HfWN in P3m1, No. 156 | PBEsol | cell volume per atom 13.4 Å3/atom
Sb4O5Br2 in P21/c | LDA | theoretical largest energy gap near the Fermi level 2.221 eV | theoretical occupied-unoccupied gap 2.221 eV; vs measured: band gap = 3.4 eV (powder, UV-vis absorption edge)
BeHgZn2Te4 in I-4, No. 82, Ga replacing Zn (site 2 of 2), 1 in 10 | r2SCAN+D3(BJ)-ATM | substitution energy E_sub 1.34 eV
CsCl-type CaPd in Pm-3m, (110) surface, 14.7 Å film | LDA (VWN) | density of states within about 0.2 eV of the Fermi energy 0.404 states/eV per atom
Mg4NiO5 in C2/m, No. 12, (100) surface, 8.6 Å film | r2SCAN | maximum spin magnetic moment on a single atom 1.617 μ_B
ZrNbMn2 in P4/mmm, (110) surface, 4.3 Å film | optPBE-vdW | density of states within about 0.2 eV of the Fermi energy 1.306 states/eV per atom | spin polarisation near the Fermi level -39.35 % | maximum spin magnetic moment on a single atom 1.769 μ_B
SrMnSi in P4/nmm, No. 129, (100) surface, 5.9 Å film | PBEsol | electron work function 2.85 eV
Mg9LaY2 in C2/m, No. 12, neutral Mg vacancy (site 1 of 3), 36-atom cell, from the pure elements | PET-OMat-S (machine-learned potential) | formation energy E_f 1.21 eV
Ru3RhCo3 in R3m, No. 160, (11-20) surface, 3.9 Å film | PBEsol | net spin moment 0.64 Bohr magnetons per atom
Mg4Ta3TiN8 in R-3m, No. 166, O replacing N (next to 3 Mg, 2 Ta and 1 Ti), 1 in 16 | PBEsol | substitution energy E_sub -1.99 eV
beta-FeB in Pnma | BLYP | net spin moment 0.56 Bohr magnetons per atom; vs measured: saturation moment per atom = 0.56 μB (FeB type, bulk magnetic measurements)
WCrMn4 in F-43m, No. 216, Re replacing W, 1 in 4 | TM | density of states within about 0.4 eV of the Fermi energy 1.283 states/eV per atom
MnS2 in R-3m, No. 166 | HSE06 (remark: doubtful) | theoretical bandgap 0.36 eV; vs measured: MnS2 (Pa-3): band gap = 2.0 eV (approximate value quoted from Zhou et al.)
Ni2H in P-3m1, (10-10) surface, 10.9 Å film | r2SCAN+rVV10 | electron work function 4.15 eV
ordered MoS0.5Te1.5 in P-6m2, No. 187, neutral native S interstitial, 48-atom cell, from the pure elements | rVV10 (remark: doubtful: the cells may differ in a second way, such as a distortion that only some of them made, so their differences needn't come from the stated change) | formation energy E_f 1.59 eV
ordered GaP0.75Sb0.25 in P3m1, No. 156, neutral native P interstitial, 32-atom cell, from the pure elements | BLYP (remark: doubtful: it includes the strain energy of another functional's geometry) | formation energy E_f 3.20 eV
Ag4BiSb in F-43m, No. 216, neutral Bi antisite on the Sb site, 48-atom cell | r2SCAN (remark: doubtful) | density of states within about 0.4 eV of the Fermi energy 0.392 states/eV per atom
Ti2Al in P63/mmc, No. 194, neutral Ti vacancy (11-fold site), 36-atom cell | LDA | density of states within about 0.4 eV of the Fermi energy 1.176 states/eV per atom
Cs2NaLiSe2 in P-4m2 | r2SCAN | modulus of rigidity (Hill average) 9.60 GPa | Young's modulus (Voigt–Reuss–Hill average) 24.94 GPa | single-crystal elastic constant C11 36.29 GPa | single-crystal elastic constant C12 11.67 GPa | single-crystal elastic constant C13 15.12 GPa | single-crystal elastic constant C33 30.17 GPa
YTi2Al4 in I4/mmm, No. 139, neutral interstitial N, 28-atom cell, from the pure elements | r2SCAN | formation energy E_f -1.94 eV
Ca3LaPd4 in P4/mmm, No. 123 | PBEsol | density of states within about 0.4 eV of the Fermi energy 0.382 states/eV per atom
hexagonal perovskite Ba5Nb4O15 | r2SCAN | formation energy -3.21 eV per atom
Mg2Pt2ZnIn in P-4m2 | r2SCAN | theoretical bandgap 0.00 eV
SrSeO4 in P21/c, No. 14, Ba replacing Sr, 1 in 4 | r2SCANh | theoretical largest energy gap near the Fermi level 5.750 eV | theoretical occupied-unoccupied gap 5.750 eV